First-principles data

## Y2C (#63)
PBEsol results
volume per atom: 22.8 Å^3/atom
experiment: Y2C (R-3m): volume = 22.71 Å³/atom (diffraction)

## Sr3Al2SnGe (#44)
BLYP results
volume per atom: 31.9 Å^3/atom

## Ca2MgNP (P4/mmm)
SCAN results
volume per atom: 18.6 Å^3/atom

## Rb2Li2ThO4 (#12), biaxial ε∥ = +2.25%, (010) plane
r2SCAN results
volume per atom: 16.8 Å^3/atom

## NbReSe2Te2 (#156)
optB88-vdW results
volume per atom: 24.3 Å^3/atom

## MnFeInGa (#47)
optB88-vdW results
volume per atom: 14.9 Å^3/atom

## ZrGaInAl (Pmmm)
LDA results
volume per atom: 18.1 Å^3/atom

## HfZrSn2S8 (#12)
MACE-MPA-0 (machine-learned potential) results
volume per atom: 24.1 Å^3/atom

## V2MoPd (#123)
vdW-DF2 results
volume per atom: 15.6 Å^3/atom

## Nb2FePtSn2 (#122), biaxial ε∥ = -1.5%, (100) plane
r2SCANh results
volume per atom: 18.4 Å^3/atom

## RuIr (P4/nmm)
r2SCAN results
volume per atom: 13.9 Å^3/atom

## Hf3ZrCl8 (#160)
PET-OMat-S+D3(BJ) (machine-learned potential) results
volume per atom: 20.7 Å^3/atom

## B1 BaO, at 4 gigapascals
r2SCAN results
volume per atom: 20.3 Å^3/atom

## TiRh7 (#225)
PBEsol results
volume per atom: 13.6 Å^3/atom

## Ag3BiTe4 (I-42m)
LDA results
volume per atom: 31.4 Å^3/atom

## ZrAu2Zn (#225)
rSCAN results
volume per atom: 17.8 Å^3/atom